formula & symmetry & system & theory & remark & result & measured \\
\hline
BaCaTiNbO$_{6}$ & P4mm, no. 99 & - & LAK & - & density of states at the Fermi level 0.228 states/eV per atom & - \\
rhombohedral BiAlO$_{3}$ & - & - & PBE & - & enthalpy of formation -2.0 eV per atom & - \\
NbWS$_{2}$Se$_{2}$ & P3m1, no. 156 & biaxial ε$_{∥}$ = +2%, (0001) plane & PBE+D3(BJ) & - & cell volume per atom 20 Å³/atom & - \\
NbWMo$_{2}$Se$_{8}$ & Pmm2, no. 25 & biaxial ε$_{∥}$ = +1.5%, (010) plane & GFN1-xTB (tight binding) & - & cell volume per atom 19 Å³/atom & - \\
TiWTaC3 & C2/c & - & PBE & - & DOS within ~0.4 eV of E$_{F}$ 0.355 states/eV per atom & - \\
Ag$_{2}$NiSn & Pmmn, no. 59 & at 20 GPa & PBEsol & - & cell volume per atom 14 Å³/atom & - \\
LuAlTa2O8 & P2 & - & SevenNet-l3i5 (machine-learned potential) & - & bulk modulus B$_{0}$ 184 GPa & - \\
GaSb & - & - & PBEsol & without LO-TO splitting & highest-frequency Γ mode without LO–TO splitting 222 cm⁻¹ & highest zone-centre phonon = 225.6 cm⁻¹ (zinc blende, Raman scattering) \\
Sb$_{2}$TeSe & P3m1, no. 156 & - & HSE06 & doubtful: the gap is so narrow that the bands may be crossed or inverted & calculated lowest direct band-gap energy E$_{dir}$ 0.119 eV & - \\
WS$_{2}$ & P6$_{3}$/mmc, no. 194 & +1% biaxial (0001) strain at constant perpendicular cell length & PBE+D3(BJ) & - & average nearest-neighbor distance ⟨d$_{NN}$⟩ 2.414 angstrom; shortest W–neighbor distance in the first coordination shell 2.414 angstrom; longest W bond length in the first coordination shell 2.414 angstrom & - \\
TaSi$_{7}$C$_{8}$ & R3m, no. 160 & ε_[0001] = +0.8%, uniaxial & PBE & - & a 3.124 angstrom; c-axis length 62.78 angstrom; density 4.448 g/cm³; average nearest-neighbor distance ⟨d$_{NN}$⟩ 1.916 angstrom; shortest C–neighbor distance in the first coordination shell 1.902 angstrom; longest C bond length in the first coordination shell 2.048 angstrom & - \\
ZrTi$_{3}$Si$_{3}$Ge & Pm, no. 6 & -4.5% biaxial (001) strain at constant perpendicular cell length & PET-OMat-S (machine-learned potential) & - & energy relative to the unstrained structure 75.74 meV atom⁻¹; avg. in-plane stress (+ = tension) -18.63 GPa & - \\
CuAu-ordered AlGaAs$_{2}$ & - & - & GW (G0W0 from PBE) & - & calculated E$_{g}$ 1.9 eV & - \\
WMoO$_{6}$ & P4mm, no. 99 & - & SevenNet-0 (machine-learned potential) & without LO-TO splitting & highest-frequency Γ mode without LO–TO splitting 924 cm⁻¹ & - \\
NbTe$_{2}$ & - & freestanding sheet, lattice parameters set to MoTe$_{2}$ values & PBEsol & - & DOS within ~0.2 eV of E$_{F}$ 1.255 states/eV per atom & - \\
VTiGeSi$_{3}$ & C2, no. 5 & - & PET-MAD-S 1.6 (machine-learned potential) & - & frequency of the lowest Γ-point optical mode (negative values denote imaginary frequencies) 156.0 cm⁻¹ & - \\